Simulation summary

## carbon dioxide-III [#64]
r2SCAN+D3(BJ) results
remark: doubtful: two programs disagree under rVV10
atomic volume: 14 Å^3/atom
experiment: CO2 (Pa-3): volume 14.82 Å³/atom (150 K, diffraction)

## HfZrTi₂O₈ [#111]
TASK results
50th-percentile optical transition energy: 7.620 eV

## Co₅Ge₃ [#65], under biaxial strain of -1.2% in the (010) plane
DFT (PBEsol) results
d_max from Co to its first coordination shell: 2.749 Å
strain component in the direction normal to (010): 1.168 %

## GeBiTe₃ [#11]
TASK results
DOS within ~0.2 eV of EF: 0.445 states/eV per atom

## rock-salt mercury(II) sulfide [#225]
HSE06+D3(BJ) results
DOS within ~0.2 eV of EF: 0.307 states/eV per atom
Fermi velocity averaged over the Fermi surface: 5.774 10⁵ m/s
ΔE (vs. P3221 phase): 146.7 meV per atom

## In₂Cu [#164]
WC results
DOS within ~0.2 eV of EF: 0.387 states/eV per atom

## CdOsBr6 [R-3]
SevenNet-0 (machine-learned potential) results
elastic stiffness constant C44: 7.40 GPa
ν (Hill average): 0.292
longitudinal sound speed in the polycrystalline material: 2.155 km/s
aggregate shear-wave velocity VS: 1.168 km/s
Debye temperature from elastic constants: 124.8 K

## C₂H₆Cd [#14]
r2SCAN+D3(BJ) results
E_form: 0.0 eV atom⁻¹

## CdCu₇O₈ [#156], under biaxial strain of -1% in the (0001) plane
PET-OMat-S (machine-learned potential) results
strain energy per atom: 1.139 meV per atom
avg. in-plane stress (+ = tension): -1.511 GPa

## Ti3Pt5 [P2/m]
PBEsol+DMFT results
long-time d-shell moment in the paramagnet (maximum over sites): 0.406 μB
maximum short-time (τ = 0) d-shell moment: 1.607 μB
quasiparticle mass enhancement factor m*/mb: 1.274

## In₂MnSn₂S₆ [#12]
PBEsol+DMFT results
long-time d-shell moment in the paramagnet (maximum over sites): 4.690 μB
maximum short-time (τ = 0) d-shell moment: 4.725 μB

## Ti4CoCu [P4/mmm], +0.5% biaxial strain in the (110) plane
DFT (PBEsol) results
strain component in the direction normal to (110): -0.516 %

## Hf₅SnN₈ [#216]
PET-OMAD-S (machine-learned potential) results
E_form: -1.5 eV atom⁻¹

## ZrPtSi [#189]
SevenNet-l3i5 (machine-learned potential) results
min. optical phonon freq. at Γ (imag. as negative): 73.31 1/cm

## YV2O6 [P-31m]
PBEsol+SOC results
largest on-site spin moment: 0.559 μB
magnitude of the largest atomic orbital magnetic moment: 0.011 μB

## GeSi₃C₃Sn [#156], uniaxial strain ∥ [0001]: -3%
DFT (r2SCAN) results
average lateral strain: 0.538 %